Computed values

1. SnGeSi$_{2}$O$_{8}$ (Cmmm, no. 65), Bi dopant on a Ge site (BiGe), 1 out of 4: revPBE largest atomic spin magnetic moment 0.205 μB
2. In3Ga3Sb5As (Cm): GGA-PBEsol longitudinal sound velocity v$_{l}$ (polycrystalline) 3.817 km s⁻¹, v$_{t}$ (polycrystal) 2.112 km s⁻¹, elastic Debye temperature θ$_{D}$ 224.3 K
3. FeB-type HfSi (Pnma), Nb substituting for Hf, 1 in 16: r2SCAN meta-GGA a 6.852 Å, lattice parameter b 3.762 Å, lattice constant c 5.217 Å, ⟨d⟩ from the doped site to its 7 NNs 2.716 Å, volume change per atom -0.671 %
4. rhombohedral Bi (R-3m), (11-20) surface, 9.2 Å film: r2SCAN meta-GGA work function φ 4.14 eV; vs lab value: Bi (A7, R-3m): work function = 4.28 eV (thermionic)
5. Mo$_{3}$InTe$_{3}$ (P6$_{3}$/m, no. 176): GGA-PBE (remark: doubtful) VRH shear modulus G 19.09 GPa, Young's modulus (Voigt–Reuss–Hill average) 48.01 GPa, second-order elastic constant C$_{11}$ 37.50 GPa, second-order elastic constant C$_{12}$ 15.94 GPa, second-order elastic constant C$_{13}$ 18.57 GPa, second-order elastic constant C$_{33}$ 175.9 GPa
6. WMoSi$_{4}$ (C2/m, no. 12): GGA-PBE compression modulus 212 GPa
7. Cd$_{3}$Zn$_{3}$Se$_{3}$TeS$_{2}$ (Cm, no. 8): PET-OMat-S (machine-learned potential) atomic volume 26.3 Å^3/atom
8. 3R-CuInO$_{2}$, (11-20)-oriented surface, 10.1 Å thick layer: r2SCAN meta-GGA specific surface energy 1.07 J/m2
9. GeSi3 (P3m1), neutral Si vacancy (next to 3 Ge and 1 Si), 36-atom cell: DFT-LDA theoretical ε(lowest unoccupied) − ε(highest occupied) 0.000 eV
10. hexagonal FeSe (P63/mmc), (10-10) surface, 9.9 Å film: GGA-PBE work function φ 5.04 eV; vs lab value: FeSe (P4/nmm): work function = 5.05 eV (on the (001) face, by laser photoemission, on a cleaved crystal)
11. hexagonal diamond Si (P6$_{3}$/mmc, no. 194), (10-10)-oriented surface, H-terminated 10.0 Å slab: GGA-PBE electron affinity 3.76 eV
12. CsPbBr$_{3}$ (I4/mcm, no. 140), (100)-oriented surface, 15.9 Å thick layer: GGA-PBE electron affinity 3.31 eV
13. CuSnO2 (P4mm), Au substituting for Cu, 1 in 8: optB88-vdW (remark: doubtful) density of states within about 0.4 eV of the Fermi energy 0.326 states/eV per atom
14. trigonal KNaTeO₃ (#143): GGA-PBEsol atomic volume 17.3 Å^3/atom
15. W$_{2}$Mo$_{2}$S$_{5}$Se$_{3}$ (Cm, no. 8), sheet, number of layers: 2: DFT-LDA (remark: doubtful) electron affinity 3.94 eV
16. Al$_{2}$NP (P-4m2, no. 115), (100)-oriented surface, 5.3 Å thick layer: PBEsol+D3 ionization potential (IP) 4.55 eV